Simulation summary

When TeSO4 (C2/c) is calculated with RS-DDH, the calculated smallest direct gap is 5.566 eV.
We ran DFT-r2SCAN on chalcopyrite AgGaS2 (I-42d) and found that its mean electron mass is 0.18 electron masses.
Measurements on Cr3C2 (Pnma) find a band gap of 0 eV (metallic, no gap). When Cr3C2 (Cmcm) is calculated with HSE12, the calculated band gap is 0.00 eV.
We ran PBEsol+DMFT on Fe2Co4AlGa (P4/nmm) and found that its largest lasting moment of a d shell in the paramagnet is 2.597 μB and its largest instantaneous moment of a d shell is 2.800 μB.
We ran PET-OMat-S (machine-learned potential) on CoPt4Zn (P4/mmm) and found that its elastic constant C44 is 84.61 GPa, its Poisson's ratio (Hill average) is 0.333, its longitudinal speed of sound in a polycrystal is 4.189 km/s, its transverse speed of sound in a polycrystal is 2.098 km/s and its elastic Debye temperature is 287.0 K.
When NaCuSe (P63/mmc) is calculated with DFT-PBEsol (remark: doubtful: the gap is so narrow that the bands may be crossed or inverted), the calculated smallest direct gap is 0.021 eV.
When TiMn2Te6 (C2/m) (+3% shear strain between [010] and [001]) is calculated with DFT-HSE06, the calculated band gap is 0.00 eV.
When V5Mo (P-3m1) is calculated with DFT-PBEsol, the density of states within about 0.2 eV of the Fermi level is 1.439 states/eV per atom, the shear modulus (Hill average) is 47.94 GPa, the Young's modulus (Hill average) is 133.7 GPa, the elastic constant C11 is 269.5 GPa, the elastic constant C12 is 172.9 GPa and the elastic constant C13 is 191.9 GPa.
When Cr6InSi (Pm-3) is calculated with DFT-PBEsol, the calculated band gap is 0.00 eV.
We ran r2SCAN+D3(BJ) on C2H6Cl2SO (P21) (at 2 GPa) (remark: without LO-TO splitting) and found that its top optical phonon is 3202 cm⁻¹.
When SrNiCuSi (P63mc) (+1.6% uniaxial strain along [11-20], other dimensions held) is calculated with DFT-r2SCAN, the mean distance to the nearest neighbour is 2.521 Å, the shortest distance from Cu to its first shell of neighbours is 2.392 Å and the longest distance from Cu to its first shell of neighbours is 2.469 Å.
When Hg3Zn3SSe5 (P3m1) (on the lattice of Hg3Cd3SSe5) is calculated with PET-MAD-S 1.6 (machine-learned potential), the bulk modulus is 31 GPa.
We ran DFT-r2SCAN on MoFeIrSn (R3m) and found that its net moment is 0.00 μB per atom.
We ran EAM (force field) on TiNiCu2 (F-43m) and found that its energy relative to the P4/nmm structure is -4.74 meV/atom.
When PdSn4 (Ccce) (+2% uniaxial strain along [100]) is calculated with MS1 (remark: doubtful: the cell may not be fully relaxed), the energy relative to the unstrained cell is 4.090 meV/atom and the uniaxial stress, positive in tension is 1.302 GPa.
We ran DFT-r2SCAN on PdAuIn3 (P2/m) and found that its volume is 21.2 Å³ per atom.
We ran DFT-PBEsol on SrAuCu4 (P-6m2) and found that its volume is 16.6 Å³ per atom.
When YCoFeGe2 (I-4m2) is calculated with MACE-MPA-0 (machine-learned potential), the lowest optical phonon at the zone centre (negative if imaginary) is 91.89 cm⁻¹.
As measured, Cu3TaSe4 (P-43m) has a band gap of 2.36 eV (powder, optical measurement). When Cu3TaSe4 (I-42m) is calculated with DFT-PBEsol, the calculated band gap is 0.35 eV.
Experiment gives unstrained As2S3 (amorphous) a refractive index of 2.4 (infrared). When As2S3 (P21/m) (on the lattice of Sb2S3) is calculated with r2SCANh, the reflectance at 589 nm is 54.95 %, the refractive index at 589 nm is 4.799, the extinction coefficient at 589 nm is 2.997, the refractive index at 193 nm is 1.381 and the extinction coefficient at 193 nm is 1.885.
We ran B3PW91 on BaSrZrS4 (I4mm) and found that its calculated band gap is 1.68 eV.
When Ca2NbBiO6 (R3) is calculated with DFT-r2SCAN, the onset of strong absorption (10 per μm) is 3.360 eV, the reflectance at 589 nm is 16.04 %, the refractive index at 589 nm is 2.336, the extinction coefficient at 589 nm is 0.000, the refractive index at 193 nm is 1.855 and the extinction coefficient at 193 nm is 1.242.
When AgCu5 (P-3m1) is calculated with DFT-r2SCAN, the lattice constant a is 2.632 Å, the lattice constant c is 12.60 Å, the density is 9.354 g/cm³ and the mean distance to the nearest neighbour is 2.533 Å.
When unstrained Cu2HgGeS4 (I-42m) is measured, the volume is 19.84 Å³/atom (diffraction). When stannite Cu2HgGeS4 (I-42m) (-2% uniaxial strain along [100]) is calculated with DFT-r2SCAN, the volume is 19.8 Å³ per atom.